DFT results

crystal	symmetry	case	theory	computed lowest direct bandgap [eV]	measured
YSc2N3	C2/m	(010) surface, 9.9 Å film	PBE0	2.379	-
orthorhombic calcium chloride	Pnnm	-	DFT (LDA)	5.178	band gap 10.5 eV (single crystal, XPS and quantum yield)
CaMgC4	Cm	-	LAK	3.492	-
Li2GeO3 (lithium metagermanate)	Cmc21	(110) surface plane, 4.8 Å film	HSE06@PBE	5.117	bulk Li2GeO3 (Cmc21): optical gap 6.0 eV
GaSe	P-6m2	sheet, 2 layers	PBE+D3(BJ)	1.543	bulk GaSe (ε, P-6m2): smallest direct gap 2.13 eV (single crystal, 4.2 K, magneto-optical absorption)
zinc-blende cadmium selenide (110) surface	-	8.7 Å film	HSE06@PBE	2.099	bulk CdSe (zincblende, F-43m): band gap 1.67 eV
aragonite-type strontium carbonate (010) surface	-	10.3 Å film	DFT-HSE06	5.203	-
SrAlSnH	P3m1	-	DFT-HSE06	1.673	-